Computed values

At the r2SCAN+rVV10 level, K2SiP2 (Ibam) shows a calculated band gap E_g of 1.49 eV.
At the G0W0 with spin-orbit coupling level, ZnIn2PbP4 (I-42m, no. 121) shows a calculated band gap E_g of 0.61 eV.
At the HSE06 level, Y2ZrO5 (P21/c, no. 14) shows a calculated band gap E_g of 6.15 eV.
At the HSEsol level, LiAg3Cu4Al8Te16 (I-4, no. 82) shows a calculated band gap E_g of 2.23 eV.
At the HSE06 level, GeAs2Se4 (R-3m, no. 166) shows a calculated band gap E_g of 0.68 eV.
At the an optimally tuned hybrid with spin-orbit coupling level, AgAlSnS4 (I-4, no. 82) shows a calculated band gap E_g of 3.31 eV.
According to HSE06, FeHfI6 (P-31c) has a calculated band gap E_g of 2.81 eV.
According to HSE06, cuspidine-type Gd4Ga2O9 has a calculated band gap E_g of 5.22 eV.
At the r2SCAN level, chalcopyrite CuBSe2 (I-42d, no. 122) shows a calculated band gap E_g of 1.71 eV.
At the r2SCAN level, Mg3In2Se6 (Cc, no. 9) shows a calculated band gap E_g of 1.97 eV.
At the HSE06 level, Cu2GaAlSeS3 (P1, no. 1) shows a calculated band gap E_g of 2.38 eV.
According to HSE06, CuIn2Ga2Sb2PTe2 (I-4m2, no. 119) has a calculated band gap E_g of 0.59 eV.
According to r2SCAN, Sc6NiSb2 (P-62m, no. 189) has a calculated band gap E_g of 0.00 eV.
At the HSE06 level, Y6Bi17NiO36 (P1, no. 1) shows a calculated band gap E_g of 1.83 eV.
According to r2SCAN, TiVAl2 (P4/mmm, no. 123) has a calculated band gap E_g of 0.00 eV.
According to QSGW, AgAl3P2Te2 (P-4m2, no. 115) has a calculated band gap E_g of 1.94 eV.
At the HSE06 level, CaSeO4 (I41/a, no. 88) shows a calculated band gap E_g of 5.35 eV.
According to HSE06, ordered MgSe0.5S0.5 (I-42d, no. 122) has a calculated band gap E_g of 4.00 eV.
According to HSE06, LiSrP (P63/mmc, no. 194) has a calculated band gap E_g of 2.08 eV.
According to HSE06, K2NaInAs2 (Ibam) has a calculated band gap E_g of 1.42 eV.
According to HSE06, TiSn2O6 (P-421m, no. 113) has a calculated band gap E_g of 3.70 eV.
According to HSE06, orthorhombic perovskite NdInO3 (remark: 4f levels left out) has a calculated band gap E_g of 4.24 eV. Experimentally, it has a band gap of 4.13 eV (orthorhombic perovskite, ceramic, diffuse reflectance spectroscopy).
According to HSE06, BaSeF (C2/m, no. 12) has a calculated band gap E_g of 2.94 eV.
According to G0W0 with spin-orbit coupling, HgIn4P4S (R3m, no. 160) has a calculated band gap E_g of 1.15 eV.